compound & space group & system & functional & remark & result & expt. \\
\hline
Li2Cu2CrTe4 & C2/m, No. 12 & - & DFT-r2SCAN & - & volumetric mass density 5.701 g/cm³; nearest-neighbor distance averaged over all atoms 2.672 Å; length of lattice vector a 15.19 Å; lattice constant b 3.925 Å; lattice parameter c 7.825 Å; cell angle beta (conventional cell) 118.6 degrees & - \\
Mn3Co5Ni2 & P3m1, No. 156 & - & DFT-PBEsol & - & volumetric mass density 9.411 g/cm³; nearest-neighbor distance averaged over all atoms 2.404 Å; length of lattice vector a 2.443 Å; lattice parameter c 19.68 Å; ⟨d⟩ from the Ni site to its 12 NNs 2.447 Å & - \\
AuCu3-type GdSn3 & - & - & DFT-PBEsol & not the ground state & volumetric mass density 8.502 g/cm³; nearest-neighbor distance averaged over all atoms 3.285 Å; length of lattice vector a 4.646 Å; ⟨d⟩ from the Gd site to its 12 NNs 3.285 Å & a = 4.678 Å (experimental value quoted from Iandelli and Palenzona) \\
ZnLi7 & Fm-3m, No. 225 & - & DFT-PBEsol & - & volumetric mass density 1.328 g/cm³; nearest-neighbor distance averaged over all atoms 2.932 Å; length of lattice vector a 8.292 Å; ⟨d⟩ from the Li site to its 12 NNs 2.932 Å & - \\
Zr4NiGaN2 & P-6m2, No. 187 & - & DFT-r2SCAN & - & volumetric mass density 6.995 g/cm³; nearest-neighbor distance averaged over all atoms 2.409 Å; length of lattice vector a 3.262 Å; lattice parameter c 13.43 Å; ⟨d⟩ from the Zr site to its 3 NNs 2.285 Å & - \\
Hf2TiVO8 & Pmmn, No. 59 & - & DFT-r2SCAN & - & volumetric mass density 7.168 g/cm³; nearest-neighbor distance averaged over all atoms 1.961 Å; length of lattice vector a 6.634 Å; lattice constant b 6.642 Å; lattice parameter c 6.138 Å & - \\
Ba3LaZn4 & P4/mmm, No. 123 & - & DFT-r2SCAN & - & volumetric mass density 5.311 g/cm³; nearest-neighbor distance averaged over all atoms 3.381 Å; length of lattice vector a 3.987 Å; lattice parameter c 15.98 Å; average first-shell bond length around the Zn site 3.393 Å & - \\
Hf2GeSiO8 & P2/m, No. 10 & - & DFT-r2SCAN & - & volumetric mass density 7.725 g/cm³; nearest-neighbor distance averaged over all atoms 1.886 Å; length of lattice vector a 4.578 Å; lattice constant b 2.999 Å; lattice parameter c 9.171 Å; cell angle beta (conventional cell) 91.52 degrees & - \\
Sm-type Li & - & - & DFT-PBEsol & - & volumetric mass density 0.575 g/cm³; nearest-neighbor distance averaged over all atoms 3.042 Å; length of lattice vector a 3.057 Å; lattice parameter c 22.30 Å; shortest interatomic distance involving Li 3.042 Å & a = 3.101, c = 22.765 Å (9-layer polytype, polycrystal, 20 K, neutron powder diffraction by Berliner et al.); Li (Im-3m): density = 0.534 g/cm³ (at STP) \\
MgB2SiN4 & I-42m, No. 121 & - & DFT-r2SCAN & - & volumetric mass density 3.347 g/cm³; nearest-neighbor distance averaged over all atoms 1.700 Å; length of lattice vector a 4.004 Å; lattice parameter c 8.049 Å; ⟨d⟩ from the B site to its 4 NNs 1.656 Å & - \\
Mo3Pd & Pm-3n, No. 223 & - & DFT-r2SCAN & - & volumetric mass density 10.65 g/cm³; nearest-neighbor distance averaged over all atoms 2.559 Å; length of lattice vector a 4.972 Å; ⟨d⟩ from the Mo site to its 14 NNs 2.889 Å & - \\
KIrS2 & P-3m1, No. 164 & - & DFT-HSE06 & - & volumetric mass density 6.063 g/cm³; nearest-neighbor distance averaged over all atoms 2.590 Å; length of lattice vector a 3.672 Å; lattice parameter c 6.930 Å; ⟨d⟩ from the K site to its 8 NNs 3.232 Å & - \\
YFeCo & Imma, No. 74 & - & DFT-r2SCAN & - & volumetric mass density 7.008 g/cm³; nearest-neighbor distance averaged over all atoms 2.674 Å; length of lattice vector a 5.229 Å; lattice constant b 5.259 Å; lattice parameter c 7.019 Å; ⟨d⟩ from the Y site to its 16 NNs 3.054 Å & - \\
Ti3InN & Pm-3m, No. 221 & -1% biaxial strain in the (001) plane & DFT-r2SCAN & - & volumetric mass density 6.138 g/cm³; nearest-neighbor distance averaged over all atoms 2.259 Å; shortest bond length from Ti to its first coordination sphere 2.073 Å; distance from Ti to its farthest first-shell neighbor 2.144 Å; strain perpendicular to the (001) plane 2.382 % & unstrained Ti3InN (cubic, Pm-3m): density = 6.15 g/cm³ (X-ray density) \\
C6H8P2O4S & P2_1/m, No. 11 & - & HSE06+D3 & - & volumetric mass density 1.438 g/cm³; nearest-neighbor distance averaged over all atoms 1.226 Å; lattice parameter c 11.97 Å; cell angle beta (conventional cell) 98.19 degrees; average first-shell bond length around the P site 1.493 Å & - \\
Ir2SnB2 & I4/mmm, No. 139 & - & DFT-r2SCAN & - & volumetric mass density 13.44 g/cm³; nearest-neighbor distance averaged over all atoms 2.298 Å; length of lattice vector a 3.279 Å; ⟨d⟩ from the Sn site to its 8 NNs 2.815 Å & - \\